At the HSE06 level, rhombohedral CdSnN₂ [R3̄m] shows a calculated band-gap energy of 0.9 eV.
At the r²SCAN level, rhombohedral Mg₃Zr₄N₇ [R3] shows a calculated band-gap energy of 0.0 eV.
At the r2SCAN+rVV10 level, Tl2Mg8Te9 [Pm-3m] shows a calculated band-gap energy of 2.5 eV.
According to r²SCAN, cubic Y₂Zr₂O₇ [Fd3̄m] has a calculated band-gap energy of 3.4 eV.
According to an optimally tuned hybrid with spin-orbit coupling, rhombohedral CdIn₃AsSe₄ [R3m] has a calculated band-gap energy of 2.0 eV.
At the r2SCAN+rVV10 level, trigonal Ca₂(O₂)Cl₂ [P3̄m1] shows a calculated band-gap energy of 4.3 eV.
At the r²SCAN level, tetragonal Y₃Cu₂O₆ [I4/mmm] shows a calculated band-gap energy of 0.0 eV.
According to HSE06, tetragonal CsSr₂I₅ [I4/mcm] has a calculated band-gap energy of 4.5 eV.
At the r²SCAN level, cubic InCl [Fm3̄m] shows a calculated band-gap energy of 1.6 eV.
According to HSE06, orthorhombic BaHfTe₃ [Pnma] has a calculated band-gap energy of 0.3 eV.
At the HSE06 level, Hg3S2O7 [C2/c] shows a calculated band-gap energy of 3.0 eV.
At the r²SCAN level, GeBrCl [R3m] shows a calculated band-gap energy of 2.7 eV.
According to HSE06+D3, NaBeP [P63/mmc] has a calculated band-gap energy of 2.2 eV.
At the r²SCAN level, orthorhombic YGe₃ [Cmcm] shows a calculated band-gap energy of 0.0 eV.
At the HSE06 level, trigonal La₃TeI₇ [P3m1] shows a calculated band-gap energy of 3.1 eV.
At the HSE06 level, monoclinic Tb₃O₄F [C2/m] (remark: 4f levels left out) shows a calculated band-gap energy of 5.7 eV.
At the HSE06 level, tetragonal ZnPt₄S₅ [I4̄m2] shows a calculated band-gap energy of 2.0 eV.
In the lab, HfTiO4 (orthorhombic, Pbcn) shows an optical gap of 3.42 eV (nanostructure, nanocrystalline sputtered film, allowed indirect transition, optical transmission). At the DD-r2SCANH with spin-orbit coupling level, tetragonal HfTiO₄ [I4₁/a] shows a calculated band-gap energy of 5.5 eV.
At the r²SCAN level, monoclinic Ni₅PdS₄ [C2] shows a calculated band-gap energy of 0.0 eV.
When NaVO3 (C2/c) is measured, the band gap is 3.1 eV (powder, 295 K, diffuse reflectance). According to DD-r2SCANH, rhombohedral NaVO₃ [R3c] has a calculated band-gap energy of 3.9 eV.
According to r²SCAN, rhombohedral Ca₂Ni₉Al₈ [R3̄m] has a calculated band-gap energy of 0.0 eV.
According to HSEsol, triclinic Rb₄LiSn₈TeBr₃Cl₁₆ [P1] has a calculated band-gap energy of 3.1 eV.
According to r²SCAN, tetragonal MgZr₂N₃ [I4/mmm] has a calculated band-gap energy of 0.0 eV.
At the HSE06 level, monoclinic InSbSe [P2/m] shows a calculated band-gap energy of 0.5 eV.